Computed values

* La₄Ni₃Pb₄ in #146, strontium replacing lanthanum (7-fold site), 1 out of 12: HISS N(E) within ~0.4 eV of E_F 0.461 states/eV per atom
* YInO₃ in #185, palladium replacing indium, 1 out of 6: SCAN0 computed largest E_g near the Fermi energy 3.438 eV, computed gap between the highest occupied and lowest unoccupied levels 3.438 eV, net spin magnetisation per cell 1 Bohr magnetons, largest local magnetic moment (spin contribution) 0.732 Bohr magnetons; vs experiment: undoped YInO3 (P63cm): band gap 3.8 eV (powder, diffuse reflectance edge)
* Mn₂GeSe₄(101) slab in #121, 5.1-Å-thick slab: r2SCAN (remark: not the ground state) largest local magnetic moment (spin contribution) 4.405 Bohr magnetons
* ScTeI in #59: rVV10 mean atomic volume 34.0 Å^3/atom
* InGa₅N₅Sb in #156, neutral gallium vacancy defect (site 3 of 5), cell size N_atoms = 36: PBEsol N(E) within ~0.4 eV of E_F 0.281 states/eV per atom
* MgCd₃Se₂Te₂ in #156, chlorine replacing selenium (site 1 of 4), 1 out of 12: PBEsol (remark: doubtful) net spin magnetisation per cell 0.434 Bohr magnetons, largest local magnetic moment (spin contribution) 0.024 Bohr magnetons
* Mg₂AuIn in #123, neutral magnesium vacancy defect, cell size N_atoms = 32: r2SCAN average displacement of first-nearest-neighbor atoms away from the defect site -0.043 Å, max. displacement of host atoms 0.165 Å
* Hf₃CuZn₈ in #8, neutral interstitial nitrogen, 36-atom simulation cell, with respect to the elemental phases: PBEsol E_f -0.98 eV
* Rh2AsBi in P21/c, neutral Bi vacancy, 32-atom cell, from the pure elements: PET-OMat-S (machine-learned potential) E_f 1.93 eV
* Mg6S5Se in C2/m: SCAN+rVV10 (remark: doubtful) CBM effective mass 0.34 m_0
* La₂CoRhO₆ in #148: r2SCAN unit-cell edge length a 5.624 Å, cell parameter along the c axis 13.28 Å, volumetric mass density 7.339 g/cc, nearest-neighbor distance averaged over all atoms 2.080 Å, closest atom–atom distance 2.001 Å
* ordered BaS₀.₂₅Se₀.₇₅ in #166, neutral barium vacancy defect (next to 3 S and 3 Se), cell size N_atoms = 32: r²SCAN+rVV10 (remark: doubtful: the moment doesn't fit the electron count, so bands are partly filled on this k-mesh) net spin magnetisation per cell 1.895 Bohr magnetons, largest local magnetic moment (spin contribution) 0.281 Bohr magnetons